Calculated properties

rhombohedral Pd6S [R-3m] / GFN1-xTB (tight binding) (remark: without LO-TO splitting) / top optical phonon: 188 cm-1
monoclinic HfTiSSe3 [Pm], [010]–[100] shear strain: +3% / r2SCAN+D3(BJ) (remark: doubtful: the gap is so narrow that the bands may be crossed or inverted) / computed smallest direct gap: 0.308 eV
Ta2MoS2Se4 [P3m1] / rev-vdW-DF2 / computed band gap: 0.00 eV
cubic Ta3Sn [Pm-3n], +1% axial strain in the [111] direction / OFR2 / density of states within about 0.2 eV of the Fermi level: 1.125 states/eV per atom
cubic Cr2AuSe4 [Fd-3m] / PET-OMat-S (machine-learned potential) / lowest optical phonon at the zone centre (negative if imaginary): 64.76 cm⁻¹
trigonal Ge3S4Te2 [P-3m1] / TPSS (remark: doubtful: it includes the strain energy of another functional's geometry) / energy of formation: -0.10 eV/atom
triclinic C34H42N6NiS4 [P-1], external pressure of 3 GPa / BEEF-vdW / volume: 9.1 Å³/atom; vs measured: C34H42N6NiS4 (P-1) at ambient pressure: volume = 10.96 Å³/atom (296 K, diffraction)
trigonal MgMoN2 [P3m1], P3m1 atomic arrangement with 25% mixed pairs / rSCAN (remark: doubtful: it includes the strain energy of another functional's geometry) / energy relative to the P63/mmc order: 411.0 meV/atom
Sc2AsTe [P63/mmc] / MS0 / computed band gap: 0.00 eV
B2S2O9 [C2], +0.5% biaxial strain in the (001) plane / rev-vdW-DF2 / energy relative to the unstrained cell: 0.122 meV/atom / mean in-plane stress, positive in tension: 0.845 GPa
orthorhombic Al4GaNP4 [Imm2] / PET-OMat-S (machine-learned potential) / volume: 18.6 Å³/atom
tetragonal VFe5Cu2 [I4/mmm] / SevenNet-0 (machine-learned potential) (remark: without LO-TO splitting) / top optical phonon: 276 cm-1
WMn2Ge [P4/mmm] / DFT (LDA) / volume: 12.1 Å³/atom
orthorhombic Co5NiAl6 [Cmmm] / PET-OMat-S (machine-learned potential) / volume: 11.7 Å³/atom
orthorhombic Zr4TiNbN6 [Amm2] / PET-OMat-S (machine-learned potential) / volume: 11.5 Å³/atom
tetragonal CuSnF6 [I4/m] / SevenNet-l3i5 (machine-learned potential) / energy of formation: -2.13 eV/atom